Computed values

LDA run on MoTaS₂Se₂ [P-6m2, no. 187], neutral antisite Ta on the Se sublattice (Ta_Se), (0001) biaxial strain ε = -3% (indexed on the ordered crystal's axes), 24 atoms per cell, elemental reference states (remark: doubtful: it includes the strain energy of another functional's geometry) finished: formation energy = 2.2 eV
GGA-PBEsol run on wurtzite CdO, (11-20)-oriented surface, t_film = 7.3 Å finished: ionization potential (IP) = 6.0 eV
rSCAN run on RuNbO₄ [P2₁/c, no. 14] (remark: doubtful: it includes the strain energy of another functional's geometry) finished: heat of formation = -1.9 eV/atom
r²SCAN run on ordered Al₀.₅In₀.₅Te₀.₅Se₀.₅, two-dimensional structure finished: ΔE_mix vs. isostructural 2D In₂TeSe and 2D Al₂TeSe = -7.848 meV atom⁻¹
GGA-PBE run on Si₂GeN₄ [P1, no. 1] finished: average electron effective mass = 0.48 m0
PET-OMat-S+D3(BJ) (machine-learned potential) run on As2Te3 [C2/m], sheet, 1 layer finished: cleaving energy = 0.5 J/m^2
PBE+D3(BJ) run on WNbS₄ [Pm, no. 6] finished: volume per atom = 18 Å³/atom
PBE+D3(BJ) run on ordered Mg₀.₅Zn₀.₅O [R3m, no. 160], (11-20)-oriented surface, t_film = 6.5 Å finished: computed minimum vertical band gap = 2.148 eV [lab value: Mg0.5Zn0.5O (alloy, P63mc): band gap = 4.5 eV (film)]
r2SCAN+SOC run on NbReSi [P31m] finished: DOS within ~0.4 eV of EF = 0.541 states/eV per atom
WC run on MoMn [Cmmm], (010) surface, 8.5 Å film (remark: doubtful) finished: DOS within ~0.2 eV of EF = 1.106 states/eV per atom, spin polarization near EF = 22.52 %, maximum local spin moment = 2.433 Bohr magnetons
HSEsol run on NaCl-type MgTe, (001)-oriented surface, t_film = 14.9 Å finished: computed band gap Eg = 1.1 eV [lab value: bulk MgTe (F-43m): band gap = 3.6 eV]
MACE-MPA-0 (machine-learned potential) run on FePd [R-3m], (11-20) surface, 6.7 Å film finished: surface energy = 1.7 J/m^2
GGA-PBEsol run on SnInAg [P3m1, no. 156], (11-20)-oriented surface, t_film = 5.1 Å finished: DOS within ~0.2 eV of EF = 0.519 states/eV per atom
PET-OMat-S (machine-learned potential) run on CdHg5S5Se [P3m1], N substituting for S (site 3 of 5), 1 in 15 finished: ΔE_sub = 3.3 eV
GGA-PBE run on Si, (111)-oriented surface, slab thickness 9.4 Å, H-passivated finished: computed minimum vertical band gap = 1.811 eV [lab value: bulk Si (diamond, Fd-3m): smallest direct gap = 3.3 eV (300 K)]
SCAN run on RbNa3F4 [Pm-3m] finished: computed band gap Eg = 5.4 eV
GGA-PBEsol run on C54 TiSi2 [Fddd], (001) surface, 10.7 Å film finished: DOS within ~0.2 eV of EF = 0.603 states/eV per atom
HSE06@PBE run on CsCl [Pm-3m, no. 221], (110)-oriented surface, t_film = 16.8 Å finished: computed minimum vertical band gap = 5.743 eV [lab value: bulk CsCl (Pm-3m): band gap = 8.3 eV]
MEAM (force field) run on dhcp Al [P63/mmc], (10-10) surface, 4.9 Å film finished: surface energy = 0.6 J/m^2 [lab value: Al (Fm-3m): mean surface energy = 0.98 J/m²]
TPSS run on β-NaFeO2-type MgSiN₂, (100)-oriented surface, t_film = 13.2 Å finished: electron affinity = 2.4 eV
LDA run on B31 NiSi, (100)-oriented surface, t_film = 10.2 Å finished: vacuum work function = 4.9 eV [lab value: NiSi (Pnma): work function = 4.82 eV]
GGA-PBEsol run on Ti2GeSi3 [C2], (100) surface, 6.3 Å film finished: mean NN distance = 2.538 Å, film thickness measured between the outermost atomic centers = 4.427 Å, minimum nearest-neighbour distance = 2.504 Å
LDA run on Ga4AlSb5 [Imm2], (100) surface, 8.7 Å film finished: ionization potential (IP) = 4.7 eV
GGA-PBEsol run on MnCoKAs₂ [I-4m2, no. 119], neutral Mn vacancy (V_Mn), 25-atom simulation cell (remark: doubtful) finished: mean outward NN displacement Δr around the defect = -0.275 Å, largest atomic shift in the host crystal = 0.304 Å
HSE06@PBE run on InAgRb₂Cl₆ double perovskite finished: computed band gap Eg = 2.3 eV
PET-OMat-S (machine-learned potential) run on MnCrTe₂ [P4/mmm, no. 123] finished: heat of formation = 0.0 eV/atom
LDA (VWN) run on FeCl2 [R-3m], sheet, 1 layer finished: DOS within ~0.2 eV of EF = 0.828 states/eV per atom, spin polarization near EF = -100 %, maximum local spin moment = 3.492 Bohr magnetons
GGA-PBE run on Cs₃OCl [P6₃/mmc, no. 194] finished: average high-frequency dielectric constant = 3.132, polarization-averaged long-wavelength refractive index = 1.770
HSE06@PBE run on lonsdaleite (C) [P6₃/mmc, no. 194], (0001)-oriented surface, slab thickness 6.2 Å, H-passivated finished: ionization potential (IP) = 4.1 eV
r2SCAN+rVV10 run on Cd2Mn3Te5 [Cm], In substituting for Mn (site 3 of 3), 1 in 9 (remark: not the ground state; doubtful: the moment doesn't fit the electron count, so bands are partly filled on this k-mesh) finished: net spin magnetization integrated over the cell = 39.22 Bohr magnetons, maximum local spin moment = 4.447 Bohr magnetons
LDA run on In₅NP₃As [Imm2, no. 44], (010)-oriented surface, t_film = 8.2 Å finished: electron affinity = 4.8 eV
GGA-PBE run on WMo3S8 [Pm] finished: computed band gap Eg = 0.8 eV